DFT results

Hf3C2N in I4/mmm, W at the Hf position (W_{Hf}) (next to 2 C and 4 N), 1/15 substitution by PBE => near-Fermi-level density of states (DOS, window half-width ≈ 0.4 eV) 0.196 states/eV per atom
trigonal Te in P3121, (0001) surface, 5.9 Å film by HSE06+D3(BJ) => electron affinity χ 4.73 eV [lab value: Te (P3121): electron affinity 4.6 eV]
In3As2Sb in I-4m2 by r2SCAN => ΔE_f -0.32 eV per atom
ordered In0.5Ga0.5Se in P6_3mc, atomically thin sheet, 2L by r2SCAN+D3(BJ) (remark: doubtful) => electron affinity χ 4.64 eV
In5GaTe4Se2, sheet by PBE0@PBE => electron affinity χ 3.31 eV
VMoN2 (10-10) surface in P-3m1, 4.9 Å slab by LDA => γ_surf 2.71 J/m2
Hf2Pt2S7Se in P1, neutral S vacancy (site 3 of 7), 24-atom cell, from the pure elements by r2SCAN+D3(BJ) => formation energy E_f 2.03 eV
PbSiGe2 in Pmn21, (100) surface, 6.3 Å film by PBE => γ_surf 0.54 J/m2
B1 CeTe by HSEsol => maximum site-projected spin moment 0.979 Bohr magnetons [lab value: ordered moment 0.3 μB (for Ce)]
Sc2In3AlN6 in Pm, neutral Sc vacancy (site 1 of 2), 24-atom cell by r2SCAN (remark: doubtful: the moment doesn't fit the electron count, so bands are partly filled on this k-mesh) => calculated widest gap in the density of states around E_F 1.547 eV, calculated gap between the highest occupied and lowest unoccupied levels 0.000 eV
WMoSeTe3 in P3m1 by PBE => calculated widest gap in the density of states around E_F 0.627 eV, calculated gap between the highest occupied and lowest unoccupied levels 0.627 eV
ordered W0.5Mo0.5Te2 in P-6m2, Cl at the Te position (Cl_{Te}) (next to 3 Mo), 1/16 substitution by rev-vdW-DF2 => unit cell dimension a 3.509 Å, unit-cell edge length c 14.10 Å, mean dopant-site bond length (CN = 3) 2.486 Å, ΔV_atom/V_atom -1.245 %